When orthorhombic AlIn2As2Sb (space group Imm2, No. 44) (uniaxial [001] strain of +1.2%) is calculated with PET-OMAD-S (machine-learned potential), the volume is 28.5 Å³ per atom.
When trigonal ordered W0.5Mo0.5N (space group P-3m1, No. 164) ((11-20)-plane biaxial strain: +2%) is calculated with PBE, the volume is 10.4 Å³ per atom.
We ran SevenNet-l3i5 (machine-learned potential) on trigonal ordered Sc0.5Ga0.5N (space group P3m1, No. 156) and found that its volume is 13.2 Å³ per atom.
We ran PET-OMAD-S (machine-learned potential) on monoclinic ordered Ga1.5Al0.5O3 (space group Cm, No. 8) ((010)-plane biaxial strain: -2.25%) and found that its volume is 10.0 Å³ per atom.
When trigonal YSc2N3 (space group P-3m1, No. 164) is calculated with PBEsol, the volume is 12.2 Å³ per atom.
We ran PBE on trigonal PtSiCSn (space group P3m1, No. 156) and found that its volume is 16.7 Å³ per atom.
When tetragonal LiLaOS (space group P4/nmm, No. 129) is calculated with PBEsol, the volume is 17.0 Å³ per atom.
When orthorhombic BiCu2LaBa2O7 (space group Pmm2, No. 25) is calculated with r²SCAN, the volume is 15.2 Å³ per atom.
When orthorhombic NbTaCN (space group Pmm2, No. 25) is calculated with PET-OMat-S (machine-learned potential), the volume is 11.3 Å³ per atom.
We ran PBE on hexagonal Si3P4 (space group P63/m, No. 176) (under 1 GPa pressure) and found that its volume is 21.5 Å³ per atom.
We ran PBEsol on trigonal NiCoRuSi6 (space group P3m1, No. 156) and found that its volume is 13.4 Å³ per atom.
When rhombohedral In2Sc5N7 (space group R-3m, No. 166) is calculated with PET-OMat-S (machine-learned potential), the volume is 11.9 Å³ per atom.
We ran PBE on hexagonal HfN (space group P-6m2, No. 187) and found that its volume is 12.0 Å³ per atom. When HfN (Fm-3m) is measured, the volume is 11.53 Å³/atom (diffraction).
We ran PET-OMat-S (machine-learned potential) on rhombohedral BiAgSbCl (space group R3m, No. 160) (under 1 GPa pressure) and found that its volume is 33.7 Å³ per atom.
When Mg2InAl3O8 (space group Cm) (-2.4% biaxial strain in the (100) plane) is calculated with PET-OMAD-S+D3(BJ) (machine-learned potential), the volume is 10.0 Å³ per atom.
We ran GFN1-xTB (tight binding) on Ga5AlN6 (space group Cm) and found that its volume is 12.9 Å³ per atom.